{"formula": "PtS2", "sg": "P-3m1, no. 164", "case": "+2% biaxial strain in the (0001) plane", "experiment": "PtS2 (P-3m1): highest zone-centre phonon = 343 cm⁻¹ (film, Raman)", "xc": "r²SCAN+rVV10", "remark": "doubtful: it relaxed to a cell whose proportions differ from the given one's by over 8%; without LO-TO splitting", "ω_max(Γ) [cm⁻¹]": 334}
{"formula": "YScO3", "sg": "R3c", "xc": "MACE-MPA-0 (machine-learned potential)", "formation energy from the elements [eV atom⁻¹]": -3.67}
{"formula": "KCu2BN2", "sg": "I4/mmm", "xc": "LDA", "cell volume per atom [A^3/atom]": 11.2}
{"formula": "AlGa2N3", "sg": "P3m1, no. 156", "xc": "r²SCAN+D3(BJ)", "electron effective mass m* [m0]": 0.22}
{"formula": "HgPbSe2", "sg": "P4/mmm", "xc": "vdW-DF2", "single-crystal elastic constant C13 [GPa]": 20.32, "single-crystal elastic constant C33 [GPa]": 75.36, "single-crystal elastic constant C44 [GPa]": 11.55, "Poisson's ratio (Voigt–Reuss–Hill average)": 0.309, "isotropic aggregate VP [km s⁻¹]": 2.830, "vt (polycrystal) [km s⁻¹]": 1.487}
{"formula": "TiSiC2", "sg": "P3m1, no. 156", "case": "+3% biaxial strain in the (0001) plane", "xc": "PBEsol", "cell length a [Å]": 3.274, "length of lattice vector c [Å]": 10.37, "ρ_calc [g/cm^3]": 3.451, "avg. NN distance rNN [Å]": 1.950, "smallest first-neighbour distance of carbon [Å]": 1.894, "largest C–ligand distance in the first coordination shell [Å]": 2.068}
{"formula": "ordered W0.75Mo0.25Si2", "sg": "C2/m, no. 12", "case": "at 2.5 GPa", "xc": "PBE", "mean density of states in a window of roughly ±0.4 eV centred on EF [states/eV per atom]": 0.130}
{"formula": "NbWO4", "sg": "Cmmm", "case": "+1.5% uniaxial strain along [100]", "xc": "PBEsol", "cell volume per atom [A^3/atom]": 11.4}
{"formula": "WNbSe3Te", "sg": "P3m1, no. 156", "xc": "PBE+D3(BJ)", "incompressibility [GPa]": 49}
{"formula": "willemite-II Si3N4", "experiment": "Si3N4 (P63/m): highest zone-centre phonon = 1047 cm⁻¹ (Raman)", "xc": "LDA", "remark": "without LO-TO splitting", "ω_max(Γ) [cm⁻¹]": 933}
{"formula": "half-Heusler MgAuSn", "sg": "F-43m", "experiment": "volume = 21.95 Å³/atom (diffraction)", "xc": "PBE", "cell volume per atom [A^3/atom]": 23.0}
{"formula": "AlMgSe2I", "sg": "P2/m, no. 10", "xc": "PBE+D3(BJ)", "cell volume per atom [A^3/atom]": 27.2}
{"formula": "B2 FeCo", "sg": "Pm-3m, no. 221", "case": "+3% uniaxial strain along [111]", "experiment": "unstrained FeCo (Pm-3m): volume = 11.66 Å³/atom (diffraction)", "xc": "EAM (force field)", "cell volume per atom [A^3/atom]": 11.6}
{"formula": "ordered TaSi0.5Ge0.5", "sg": "Pmmm, no. 47", "xc": "rSCAN", "mean density of states in a window of roughly ±0.2 eV centred on EF [states/eV per atom]": 0.408, "Fermi velocity averaged over the Fermi surface [10⁵ m/s]": 8.133}
{"formula": "Cu5Ni2", "sg": "C2/m, no. 12", "case": "-1% biaxial strain in the (001) plane", "xc": "EAM (force field)", "cell volume per atom [A^3/atom]": 11.6}
{"formula": "VTa3N4O4", "sg": "Cm, no. 8", "case": "+3% uniaxial strain along [010]", "xc": "SevenNet-l3i5+D3(BJ) (machine-learned potential)", "cell volume per atom [A^3/atom]": 13.4}
{"formula": "EuSe", "sg": "Fm-3m", "experiment": "density = 6.44 g/cm³ (rock salt), a = 6.197 Å (NaCl type)", "xc": "PBEsol", "ρ_calc [g/cm^3]": 7.241, "avg. NN distance rNN [Å]": 2.981, "cell length a [Å]": 5.961, "average Se-site bond length (6 nearest neighbors) [Å]": 2.981}
{"formula": "ordered BaZr0.5Ti0.5O3", "sg": "Pmm2, no. 25", "xc": "PBE", "remark": "doubtful", "hole conductivity effective mass (directional harmonic mean) [m0]": 1.299}
{"formula": "orthorhombic-I HfO2", "case": "+1.6% biaxial strain in the (001) plane", "experiment": "unstrained HfO2 (Pbca): volume = 11.04 Å³/atom (diffraction)", "xc": "PBEsol", "cell volume per atom [A^3/atom]": 11.5}
{"formula": "Mo3ReS8", "sg": "Pmm2", "case": "-3% biaxial strain in the (010) plane", "xc": "optB88-vdW", "mean density of states in a window of roughly ±0.4 eV centred on EF [states/eV per atom]": 0.218}
{"formula": "GeSb2S4", "case": "2D slab, -1.2% uniaxial strain in its plane, at right angles to a shortest lattice vector", "xc": "rev-vdW-DF2", "remark": "doubtful", "ionization potential (IP) [eV]": 5.21}
{"formula": "corundum-type Ga2O3", "experiment": "band gap = 5.1 eV (α, corundum)", "xc": "LDA", "calculated band gap Eg [eV]": 2.79}
{"formula": "TaAlO4", "sg": "Cmmm, no. 65", "case": "+5.4% shear strain between [100] and [001]", "xc": "PET-OMAD-S (machine-learned potential)", "minimum optical phonon frequency ω_min at the Γ point (imaginary modes negative) [cm⁻¹]": 105.4}
{"formula": "AlRhCo", "sg": "P3m1, no. 156", "xc": "PBE", "calculated band gap Eg [eV]": 0.00}